When LaAuAgGe$_2$ [I$\bar{4}$m2] is calculated with vdW-DF-cx, the DOS within ~0.4 eV of E$_F$ is 0.274 states/eV per atom.
When a neutral Pt vacancy in Y4PtAl3 [Pmm2] (32-atom cell, from the pure elements) is calculated with r2SCAN+D3(BJ)-ATM+SOC (remark: doubtful: it includes the strain energy of another functional's geometry), the E$_{form}$ is 3.50 eV.
We ran DFT (LDA) on the (11-20) surface of RbCrVCl6 [P312] (9.3 Å film) and found that its net magnetic moment μ is 0.67 μB/atom.
We ran DFT-r2SCAN on a (100) film of SrAl2Te4 (about 12 Å thick (on the ordered crystal's own axes), with Se for the outermost Te) and found that its ionisation energy is 5.79 eV.
We ran SCAN on Li$_2$AgVS$_3$Se [Cm] (remark: doubtful) and found that its electron effective mass is 2.74 m_0.
When TiV$_5$Ag$_8$ [Amm2] is calculated with DFT-PBEsol (remark: doubtful: the cell and its end members may not have kept one structure), the energy relative to the composition-weighted average of Ti$_3$Ag$_4$ and V$_3$Ag$_4$ in their I4/mmm forms is 113.8 meV per atom.
When the (11$\bar{2}$0) surface plane of SrFeO$_6$I [P312] (10.4 Å thick layer) is calculated with DFT-HSE06 (remark: not the ground state; doubtful: two programs disagree under PBEsol), the maximum site-projected spin moment is 3.171 μB.
We ran rev-vdW-DF2 on As$_2$OSe$_2$ [C2/m] and found that its electron effective mass is 0.32 m_0.
When Sn$_2$SiGeO$_6$ [C2/m] is calculated with r2SCAN+D3(BJ) (remark: doubtful: the cell and its end members may not have kept one structure), the energy relative to the composition-weighted average of SnGeO$_3$ and SnSiO$_3$ in their Cmcm forms is 10.28 meV per atom.
We ran DFT-HSE06 on the (100) surface of BiInSe3 [Pnma] (4.9 Å film) and found that its computed energy gap is 1.28 eV. Experiment gives BiInSe3 (alloy, R-3m) a band gap of 0.85 eV (film, optical).
When the (110) surface of SrSn4 [Cmcm] (18.3 Å film) is calculated with DFT-PBEsol (remark: doubtful), the DOS within ~0.2 eV of E$_F$ is 0.507 states/eV per atom.
We ran PBEsol+D3(BJ) on the (001) surface plane of KSbF$_6$ [Fm$\bar{3}$m] (4.5 Å thick layer) and found that its γ$_{surf}$ is 0.15 J/m^2.